Q: What does PET-OMAD-S (machine-learned potential) give for BeHg3S3Se in #160 (remark: without LO-TO splitting)?
A: The highest-frequency Γ mode without LO–TO splitting is 598 cm-1.

Task: estimate the PET-MAD-S 1.6 (machine-learned potential) result for Ti2VTa2C5 in R-3m (+1.5% biaxial strain in the (0001) plane).
Answer: volume 10.5 Å³/atom

Task: estimate the DFT (PBE) result for Na3VAs2Cl2 in Fmm2.
Answer: longest V bond length in the first coordination shell 2.341 Å

Task: estimate the r2SCAN meta-GGA result for Ti2Ru3Al3 in P-4m2.
Answer: near-Fermi-level density of states (DOS, window half-width ≈ 0.2 eV) 0.455 states/eV per atom

In the lab, unstrained LiTaO3 (R3c) shows a band gap of 4.7 eV.
Task: estimate the HSE06@PBE result for ferroelectric LiTaO3 in #161 (+1.2% isotropic strain within the (11-20) plane).
Answer: theoretical VBM–CBM gap 5.63 eV

Q: What does DFT (PBE) give for niobium phosphide (NbP) in #109 (+1% isotropic strain within the (001) plane)?
A: The volume is 16.1 Å³/atom.

Q: What does GW (G0W0 from PBE) give for W2SSe2Te in #156?
A: The theoretical VBM–CBM gap is 1.06 eV.

Experiment gives Se (P3121) a volume of 27.26 Å³/atom (diffraction).
Task: estimate the optB88-vdW result for trigonal Se (remark: doubtful: it relaxed to a cell whose proportions differ from the given one's by over 8%).
Answer: volume 25.9 Å³/atom

Task: estimate the DFT (PBEsol) result for AuAg8In2Sb in Amm2 (-0.8% biaxial strain in the (001) plane).
Answer: near-Fermi-level density of states (DOS, window half-width ≈ 0.4 eV) 0.293 states/eV per atom, strain energy per atom 0.937 meV/atom and mean biaxial stress (tension positive) -1.050 GPa

Task: estimate the PET-OMAD-S (machine-learned potential) result for GeSi2C2Sn in #44 (P = 3 GPa).
Answer: volume 14.7 Å³/atom

Task: estimate the DFT (PBE) result for lithium lead niobium oxide (Li2PbNb2O7) in #139.
Answer: mass density 5.887 g/cm^3, mean NN distance 2.052 Å, a-axis lattice constant 3.992 Å, c lattice constant 18.37 Å and avg. NN distance at the Pb site (12 neighbors) 2.819 Å

Experiment gives AuZn (Pm-3m) a C44 of 54.52 GPa (single crystal, ultrasonic pulse echo).
Q: What does DFT (PBE) give for B2 AuZn in #221?
A: The stiffness matrix element C44 is 45.87 GPa and the νH is 0.426.